Computed values

| formula | symmetry | case | theory | remark | computed minimum direct band gap [eV] | measured |
|---|---|---|---|---|---|---|
| Ba2SrTi2SnO9 | Cmmm | - | DFT-PBE | - | 2.371 | - |
| SnSi3O8 | C2/m | constrained to the GeSi3O8 lattice | DFT-PBE | - | 4.071 | - |
| SnHfS2Se2 | P3m1 | - | r2SCAN+rVV10 | - | 1.620 | - |
| TiZrPb2O6 | P4mm | - | DFT-PBE | - | 2.905 | - |
| TiSnPb2O6 | Fm-3m | (001) biaxial strain, ε = -2.25% | DFT-PBEsol | - | 2.432 | - |
| AgSbHf2O6 | R3 | on the lattice of AgSbTi2O6 | DFT-PBE | - | 2.785 | - |
| Ca2MgF6 | Immm | - | PBE0@PBE | - | 9.905 | - |
| Nb2PbO6 | R3 | (0001)-plane biaxial strain: +1.5%, cell clamped out of plane | DFT-PBEsol | - | 2.672 | - |
| In4Se3S | P3m1 | - | HSE06@PBE | - | 1.024 | - |
| orthorhombic InS | - | initially P21/c | DFT-PBE | - | 1.607 | smallest direct gap = 2.58 eV (orthorhombic, single crystal, 10 K, optical absorption) |
| Cd2SSe | R3m | - | HSE06@PBE | - | 1.403 | - |
| ZrHfO4 | Pc | -2.4% [001] uniaxial strain, lateral dimensions fixed | GLLB-SC | - | 7.367 | - |
| rhombohedral YOF | - | initially C2/m | HSE06@PBE | - | 6.786 | band gap = 7.2 eV (powder) |
| TiZrO4 | I-4m2 | (001) biaxial strain, ε = -1% | hybrid DFT (HSE06) | - | 4.238 | unstrained TiZrO4 (alloy, Pbcn): band gap = 3.65 eV (diffuse reflectance at room temperature) |
| Ga2AlIn3P3As3 | P31m | (0001) biaxial strain, ε = -1% | HSEsol | - | 0.643 | - |
| B1 RbBr | - | (001)-plane biaxial strain: +2%, cell clamped out of plane | PBE0@PBE | - | 6.139 | unstrained RbBr (rocksalt, Fm-3m): band gap = 7.4 eV |
| AlYSc2N4 | Cm | - | hybrid DFT (HSE06) | - | 2.424 | - |
| alpha-cristobalite SiO2 | - | - | hybrid DFT (HSE06) | - | 7.396 | SiO2 (P42/mnm): optical gap = 8.75 eV (single crystal, 290 K, optical absorption threshold) |
| SnTiBa2O6 | Pmm2 | - | GW (G0W0@PBE) | - | 3.522 | - |
| GeSi3O8 | P3 | (0001) biaxial strain, ε = -1.5% | DFT-PBEsol | - | 5.131 | - |
| rutile (TiO2) | - | (001) biaxial strain, ε = -0.5% | DFT-PBEsol | - | 1.826 | unstrained TiO2 (rutile, P42/mnm): smallest direct gap = 3.2 eV |
| CaS | Fm-3m | constrained to the CaSe lattice | DFT (LDA) | - | 3.094 | unstrained CaS (Fm-3m): smallest direct gap = 5.3 eV |
| LaLuAl2O6 | I-42m | +2% biaxial strain in the (001) plane | DFT-PBE | - | 4.052 | - |
| Ti2SrBaO6 | Imm2 | -1.2% [100] uniaxial strain | DFT-PBE | - | 1.984 | Ti2SrBaO6 (alloy, Pm-3m): smallest direct gap = 3.96 eV (film, optical transmittance) |
| CeGeO4 | C2/c | constrained to the CeHfO4 lattice | HSE03 | - | 2.614 | - |
| Al2In3P5 | R3m | - | HSEsol | - | 2.013 | Al2In3P5 (alloy, P63mc): band gap = 2.23 eV (nanostructure, 300 K, photoluminescence) |
| MgSiP2 | Pna21 | - | AM05 | - | 1.847 | MgSiP2 (chalcopyrite, I-42d): band gap = 2.03 eV (298 K, pseudodirect, E perpendicular to c, photoconductivity) |
| CdTe | P6_422 | +2% [0001] uniaxial strain | DFT-PBE | doubtful: the gap is so narrow that the bands may be crossed or inverted | 0.381 | unstrained CdTe (F-43m): band gap = 1.56 eV (bulk) |
| rutile HfO2 | P4_2/mnm | - | DFT (LDA) | - | 3.866 | HfO2 (phase not stated): smallest direct gap = 5.9 eV |
| cubic double perovskite Sr2MgTeO6 | - | - | HSE06@PBE | - | 3.926 | - |
| Zr3Si3N8 | R3 | - | HSE06@PBE | - | 3.789 | - |
| MoWSe2Te2 | P-6m2 | - | DFT (LDA) | - | 0.713 | - |